Simulation summary

With BLYP, we obtain for CoAl6Si2 [No. 157] a density of states within about 0.4 eV of the Fermi level of 0.254 states/eV per atom.

Calculations on a neutral Zn vacancy in ScPt2Zn3 [P6/mmm] (36-atom cell, from the pure elements) with r2SCAN+SOC yield a formation energy of 1.0 eV.

Calculations on ordered Ba4As2Se0.5S0.5 [No. 216] with WC (remark: doubtful: it includes the strain energy of another functional's geometry) yield an energy of mixing from Ba4As2S and Ba4As2Se in the Fd-3m structure of 0.809 meV/atom.

With hybrid DFT (HSE06), we obtain for Fe2Pt [No. 62] a density of states within about 0.4 eV of the Fermi level of 0.380 states/eV per atom, a spin polarisation near the Fermi level of -38.34 % and a largest spin moment on one atom of 3.376 μB.

Calculations on the point defect In_Si (next to 8 Nb and 2 Si) in TaNb4Si3 [No. 15] (1/12 substitution) with DFT (PBEsol) yield a density of states within about 0.4 eV of the Fermi level of 0.575 states/eV per atom.

Calculations on Li2MgSnSe3S [Pc] with DFT (r2SCAN) yield a mean distance from S to its 4 nearest neighbours of 2.428 Å and a mean distance from Se to its 4 nearest neighbours of 2.566 Å.

With hybrid DFT (HSE06), we obtain for the neutral point defect V_La in LaPt3Sn [No. 99] (30-atom supercell, elemental reference states) (remark: doubtful: it includes the strain energy of another functional's geometry) a formation energy of 4.9 eV.

With DFT (r2SCAN), we obtain for ordered Hf0.5Zr0.5As0.5P0.5 [No. 187] a density of states within about 0.4 eV of the Fermi level of 0.277 states/eV per atom.

With DFT (PBEsol), we obtain for the neutral point defect V_F (site 1 of 2) in lithium hexafluoroplumbate [No. 146] (36-atom supercell, elemental reference states) a formation energy of 3.0 eV.

With r2SCAN+SOC, we obtain for the (001) surface of YScAs [P4/nmm] (15.5 Å film) a work function of 2.5 eV.

Calculations on a (100)-oriented AgZnAsO4 surface [No. 82] (7.5 Å slab) with DFT (r2SCAN) yield an electron affinity of 5.2 eV.

Calculations on the point defect Cd_Pd (next to 7 Au, 3 Cu and 2 Pd) in Pd2Au2Cu [No. 12] (x_Cd = 8.33%) with AM05 (remark: doubtful: the average over energy may be far from the value at the Fermi level itself, and can even change the other way) yield a density of states within about 0.4 eV of the Fermi level of 0.447 states/eV per atom.

Calculations on a (001)-oriented Gd2ZrO5 surface [No. 63] (5.4 Å slab) with hybrid DFT (HSE06) yield an ionization energy of 4.7 eV.

With MS0, we obtain for W substituting for Zr in ZrNi2Al5 [I4/mmm] (1 in 5) a density of states within about 0.4 eV of the Fermi level of 0.286 states/eV per atom.

With HSEsol, we obtain for WCrFeAl [F-43m] a density of states within about 0.2 eV of the Fermi level of 0.509 states/eV per atom, a spin polarisation near the Fermi level of -99.14 % and a largest spin moment on one atom of 1.782 μB.

With optPBE-vdW, we obtain for the neutral point defect Vac_Mo (next to 4 Mo and 4 V) in V2Mo3 [No. 166] (supercell size: 35 atoms) a density of states within about 0.4 eV of the Fermi level of 0.798 states/eV per atom.

With PET-OMat-S (machine-learned potential), we obtain for Sc5Ru4Pt [P4/mmm] a formation energy of -0.7 eV per atom.

Calculations on the neutral point defect V_O in Zn3GaO4 [No. 121] (supercell size: 32 atoms) with r2SCAN+D4 yield a density of states within about 0.4 eV of the Fermi level of 0.086 states/eV per atom.

Calculations on HfMn2O3 [No. 190] with DFT (PBEsol) yield a density of states within about 0.4 eV of the Fermi level of 0.510 states/eV per atom, a spin polarisation near the Fermi level of 15.82 %, a largest spin moment on one atom of 3.426 μB and an energy of mixing from HfO and MnO in the P-62m structure of -190.6 meV/atom.

With DFT (PBEsol), we obtain for the point defect P_O in cupric oxide [No. 131] (x_P = 5%) a density of states within about 0.4 eV of the Fermi level of 0.513 states/eV per atom.

Calculations on a (010) surface slab of TiW2NbO8 (film thickness ~10 Å, plane indexed on the ordered lattice, S replacing the outermost O atoms) with DFT (r2SCAN) yield a density of states within about 0.2 eV of the Fermi level of 0.475 states/eV per atom.

Calculations on zinc-blende mercury sulfide with r2SCANh yield a theoretical widest gap near the Fermi level of 0.370 eV and a theoretical gap between filled and empty levels of 0.370 eV. In experiments on HgS (F-43m), the optical gap is 0.54 eV (film, absorption edge from transmission and reflection).

Calculations on a (110)-oriented PdAu2Sn2Sb2 surface [No. 12] (3.9 Å slab) with DFT (PBEsol) yield a surface energy of 0.7 J/m².

Calculations on the point defect Ru_Al in magnesium aluminate [No. 63] (1/12 substitution) with DFT (PBEsol) yield a net spin moment of the cell of 1 μB and a largest spin moment on one atom of 0.630 μB.